First-principles data

| crystal | space group | case | functional | remark | result | observed |
|---|---|---|---|---|---|---|
| TiSSe | P2/m | - | PBE+D3(BJ) | - | theoretical density 4.570 g/cm³; ⟨d_NN⟩ 2.454 angstrom; a 5.727 angstrom; lattice parameter b 3.408 angstrom; unit cell dimension c 5.915 angstrom; ∠(a, c) of the conventional cell 90.93 degrees | - |
| Ga4PAs3 | I-42m | -4.5% biaxial strain in the (001) plane, other dimensions held | HSE06@PBE | - | calculated E_g 1.6 eV | Ga4PAs3 (alloy, F-43m): band gap 1.72 eV (film, photoluminescence) |
| N4 Nb3 Ta1 | C2/m | - | MACE-MPA-0 (machine-learned potential) | - | Voigt–Reuss–Hill shear modulus 79.63 GPa; E_VRH 217.8 GPa | - |
| Al2 In3 N6 Sc1 | C2 | - | rSCAN | - | harmonic mean of the directional hole effective masses 0.596 m_e | - |
| Hf1 N3 Nb2 | P2/m | - | DFT-PBE | - | ΔE_f -1.3 eV atom⁻¹ | - |
| Fe1 Ni1 P1 | Pm | (010) biaxial strain, ε = +2% | DFT-PBE | - | net magnetization 0.4 μB/atom | - |
| Sb2WSe6 | Aea2 | - | DFT-PBEsol | - | near-Fermi-level density of states (DOS, window half-width ≈ 0.4 eV) 0.265 states/eV per atom | - |
| Nb2C | P-3m1 | +1% biaxial strain in the (0001) plane, other dimensions held | MACE-MPA-0 (machine-learned potential) | without LO-TO splitting | highest-frequency Γ mode without LO–TO splitting 525 cm⁻¹ | - |